{"compound": "Mg4Hg4TeSSe6", "space_group": "Cm", "method": "MACE-MPA-0 (machine-learned potential)", "shear modulus (Hill average) [GPa]": 14.28, "Young's modulus (Hill average) [GPa]": 38.24, "Poisson's ratio (Hill average)": 0.338, "longitudinal speed of sound in a polycrystal [km/s]": 3.283, "transverse speed of sound in a polycrystal [km/s]": 1.623, "elastic Debye temperature [K]": 175.8}
{"compound": "hexagonal Nb12AlSi5C6", "space_group": "P-62m", "method": "r²SCAN", "volume [Å³ per atom]": 14}
{"compound": "rutile MgF2", "space_group": "P42/mnm", "system": "-3% biaxial strain in the (001) plane", "lab value": "unstrained MgF2 (rutile, P42/mnm): highest zone-centre phonon 511.2 cm⁻¹ (single crystal, 300 K, Raman spectroscopy)", "method": "r²SCAN", "remark": "without LO-TO splitting", "highest zone-center phonon [cm⁻¹]": 571}
{"compound": "monoclinic Cd2HgBeTe4", "space_group": "Cm", "method": "r²SCAN", "electron effective mass [electron masses]": 0.09}
{"compound": "HfScIr2", "space_group": "P42/mmc", "method": "r²SCAN", "density [g/cm³]": 14.75, "mean distance to the nearest neighbour [Å]": 2.804, "lattice constant a [Å]": 6.464, "lattice constant c [Å]": 6.549}
{"compound": "monoclinic Ti4Mo3", "space_group": "C2/m", "system": "under biaxial strain of +3% in the (100) plane", "method": "r²SCAN", "calculated band gap [eV]": 0.0}
{"compound": "tetragonal Ga2Al2NAs3", "space_group": "P-4m2", "method": "PBEsol", "onset of strong absorption (10 per μm) [eV]": 1.583, "reflectance at 589 nm [%]": 31.86, "refractive index at 589 nm": 3.409, "extinction coefficient at 589 nm": 0.757, "refractive index at 193 nm": 1.332, "extinction coefficient at 193 nm": 2.596}
{"compound": "hexagonal TaC", "space_group": "P-62m", "system": "under biaxial strain of -1% in the (10-10) plane", "lab value": "unstrained TaC (Fm-3m): volume 11.04 Å³/atom (diffraction)", "method": "MACE-MPA-0 (machine-learned potential)", "volume [Å³ per atom]": 12}
{"compound": "monoclinic VBr3", "space_group": "C2/m", "system": "AFM, alternating (100) planes", "method": "LDA", "remark": "doubtful: it includes the strain energy of another functional's geometry", "energy relative to the ferromagnetic start [meV per V atom]": 96.46}
{"compound": "Cd3Zn5S6Te2", "space_group": "P3m1", "method": "vdW-DF2", "remark": "doubtful: it includes the strain energy of another functional's geometry", "formation energy [eV per atom]": -0.7}
{"compound": "orthorhombic LuAlTa2N4O2", "space_group": "Fmm2", "method": "r2SCAN+rVV10", "median energy of the optical transitions [eV]": 4.890}
{"compound": "orthorhombic HfTe5", "space_group": "Cmcm", "system": "uniaxial [100] strain of -1.5%", "lab value": "unstrained HfTe5 (Cmcm): volume 32.95 Å³/atom (diffraction)", "method": "r2SCAN+D3(BJ)", "volume [Å³ per atom]": 33}
{"compound": "Ba5ZnCd5", "space_group": "Amm2", "system": "+2% biaxial strain in the (001) plane", "method": "r²SCAN", "volume [Å³ per atom]": 36}
{"compound": "rhombohedral CsIO3", "space_group": "R3m", "method": "PBEsol+D3(BJ)", "lowest optical phonon at the zone centre (negative if imaginary) [cm⁻¹]": 92.56}
{"compound": "hexagonal ZrFe2Sb", "space_group": "P63/mmc", "method": "HSE12", "remark": "not the ground state", "volume [Å³ per atom]": 18}
{"compound": "cubic Cs2LiMnCl6", "space_group": "Fm-3m", "method": "r²SCAN", "formation energy [eV per atom]": -1.9}